Simulation summary

According to DFT (PBEsol), Ti2SiGe (P-6m2, No. 187) (+2% biaxial strain in the (11-20) plane) has a lattice strain perpendicular to the (11-20) planes of -3.096 %.
As measured, In2Si2O7 (C2/m) has a volume of 11.89 Å³/atom (300 K, diffraction). At the MACE-MPA-0 (machine-learned potential) level, In2Si2O7 (C2/m) shows an atomic volume of 12.4 Å^3/atom.